First-principles data

| formula | space group | system | method | remark | result | measured |
|---|---|---|---|---|---|---|
| Ga1 N5 Sc2 Y2 | R-3m | point defect Pb_Sc, 1-in-6 replacement | r²SCAN | - | cell length a 3.308 Å; c lattice constant 39.90 Å; avg. dopant–NN distance (6 neighbors) 2.455 Å; volume change per atom 2.801 % | - |
| Er1 Zn1 | - | (110)-oriented slab, t ≈ 7 Å, outermost Er atoms replaced with La | r²SCAN | - | net magnetization 0.53 μB per atom | - |
| MgGa2GeN4 | I-42m | (100) surface, 9.2 Å film | PBEsol+D3 | doubtful: the gap is so narrow that the bands may be crossed or inverted | calculated E_g (direct) 0.115 eV | - |
| ZnSiO3 | Ibam | Cu substituting for Zn, 1 in 8 | DD-RSH-CAM | - | calculated energy separation between the highest filled and lowest empty states 8.621 eV; net spin magnetisation per cell 1 μ_B; highest spin magnetic moment among all atomic sites 0.913 μ_B | - |
| Hf1 Sn1 Zr1 | Pnma | - | GGA-PBEsol | - | density of states within about 0.4 eV of the Fermi energy 0.810 states/eV per atom | - |
| filled skutterudite BaOs4Sb12 | - | - | r2SCAN+SOC | - | density of states within about 0.4 eV of the Fermi energy 0.592 states/eV per atom | - |
| CaHgBr2 | R-3m | (11-20) surface, 8.3 Å film | HSE06 | - | average distance from each atom to its closest neighbor 2.982 Å; film thickness measured between the outermost atomic centers 6.733 Å; separation of the closest pair of atoms 2.739 Å | - |
| AgSbTe2 | C2/m | (010) surface, 8.6 Å film | r²SCAN | - | E_surf 0.31 J/m^2 | - |
| Ga1 Mn1 Sn1 | - | (001)-oriented slab, t ≈ 12 Å, outermost Sn atoms replaced with Zn | GGA-PBEsol | doubtful | DOS spin polarization near E_F -3.88 % | - |
| A15 V3Au | Pm-3n | point defect Lu_Au, with 12.5% lutetium | r²SCAN | - | cell length a 4.864 Å; avg. dopant–NN distance (12 neighbors) 2.778 Å; volume change per atom 1.459 % | - |
| Au2 Rb2 Se1 Te1 (010) surface | Amm2 | 7.0 Å thick film | LDA | doubtful: it includes the strain energy of another functional's geometry | E_surf 0.24 J/m^2 | - |
| Ge2SbS3 | P-1 | Te substituting for Sb, 1 in 6 | PET-MAD-S 1.6 (machine-learned potential) | doubtful: it includes the strain energy of another functional's geometry | energy of substitution 0.55 eV | - |
| ordered Ta0.6Nb0.4W (110) surface | P2/m | 9.5 Å thick film | vdW-DF-C09 | - | work function Φ 3.60 eV | - |
| Pt2 Se3 Te3 Ti1 | P3m1 | point defect Ti_Te^× (site 3 of 3), 36 atoms per supercell | r2SCAN+D3(BJ)-ATM | - | density of states within about 0.4 eV of the Fermi energy 0.439 states/eV per atom; DOS spin polarization near E_F 27.59 %; net spin magnetisation per cell 0.899 μ_B; highest spin magnetic moment among all atomic sites 0.300 μ_B | - |
| stannous selenide | P2_1/m | two-dimensional (2D) nanosheet, 2-layer slab | EV93 | doubtful: the cells may differ in a second way, such as a distortion that only some of them made, so their differences needn't come from the stated change | calculated E_gap 1.13 eV | SnSe (alpha phase, Pnma): band gap = 1.4 eV (few layers, film, 6 layers, 4.2 K, scanning tunneling spectroscopy) |
| Al1 Co1 La2 O6 (11-20) surface | R-3 | 5.4 Å thick film | HSE06 | - | electron affinity 3.89 eV | - |
| Fe3 Mg2 Sn1 | R-3m | point defect Cd_Mg, 1-in-8 replacement | r²SCAN | - | density of states within about 0.4 eV of the Fermi energy 0.698 states/eV per atom; DOS spin polarization near E_F -52.01 %; net spin magnetisation per cell 28.47 μ_B; highest spin magnetic moment among all atomic sites 2.629 μ_B | - |
| Al3 C3 Hf4 Nb2 | C2/c | point defect In_Al (site 2 of 2), 1-in-6 replacement | SCAN+rVV10 | - | density of states within about 0.4 eV of the Fermi energy 0.332 states/eV per atom | - |
| Au2 Cu1 Pd5 | I4/mmm | point defect Pd_Au^×, 32-atom host supercell, chemical potentials taken from the elemental phases | r2SCAN+SOC | doubtful: it includes the strain energy of another functional's geometry | formation enthalpy 0.32 eV | - |
| SnZnO2 | Pm | (010) surface, 8.5 Å film | HSE03 | - | electron affinity 2.99 eV | - |
| Ba1 In2 Te4 | I422 | point defect Te_In^×, 28-atom host supercell, chemical potentials taken from the elemental phases | TM | doubtful: it includes the strain energy of another functional's geometry | formation enthalpy 2.34 eV | - |
| H4 I1 Sb1 | P4/nmm | - | PET-OMAD-S+D3(BJ) (machine-learned potential) | - | E_form 0.06 eV/atom | - |
| S3 Ta2 (110) surface | P2_1/m | 11.4 Å thick film | GGA-PBEsol | - | E_surf 1.75 J/m^2 | - |
| Al1 As2 Ga2 P1 | Imm2 | - | HSE06@PBE | - | calculated E_g (direct) 1.942 eV | - |
| Mo1 N2 Zr1 | Pnma | point defect B_N (next to 3 Mo and 3 Zr), 1-in-16 replacement | TM | doubtful: it includes the strain energy of another functional's geometry | energy of substitution 1.36 eV | - |
| Sr3TaAl2O9 | P-3m1 | Ba substituting for Sr (site 2 of 2), 1 in 9 | r2SCAN+SOC | doubtful: it includes the strain energy of another functional's geometry | energy of substitution 0.55 eV | - |
| Pt2Se3Te | - | neutral Pt vacancy (next to 5 Se and 1 Te) in a sheet, 24-atom cell, from the pure elements | LDA | doubtful: it includes the strain energy of another functional's geometry | formation enthalpy 2.49 eV | - |
| Au1 Sb1 Sn1 | P3m1 | point defect V_Au^×, 27-atom host supercell, chemical potentials taken from the elemental phases | r²SCAN | doubtful: the cell, or its vacuum, may be too small for this result | formation enthalpy 0.70 eV | - |
| O1 Sb1 Y1 Zn1 | P4/nmm | - | BEEF-vdW | doubtful: the gap is so narrow that the bands may be inverted | hole effective mass m_h* harmonically averaged over directions 0.311 mₑ | - |
| HfSn2SiO8 | Immm | (001) surface, 10.0 Å film | GGA-PBEsol | - | valence band maximum below the vacuum level 6.78 eV | - |
| Nb1 S10 Sn2 V2 | P-3m1 | point defect Hf_Sn, 1-in-6 replacement | rVV10 | - | density of states within about 0.4 eV of the Fermi energy 0.473 states/eV per atom; DOS spin polarization near E_F 60.08 %; net spin magnetisation per cell 6.564 μ_B; highest spin magnetic moment among all atomic sites 1.135 μ_B | - |
| TbZrSb | I4/mmm | - | r²SCAN | - | density of states within about 0.2 eV of the Fermi energy 1.056 states/eV per atom; DOS spin polarization near E_F -47.15 %; highest spin magnetic moment among all atomic sites 6.195 μ_B | ordered moment = 5.6 μB (powder, for Tb, 2 K, neutron diffraction) |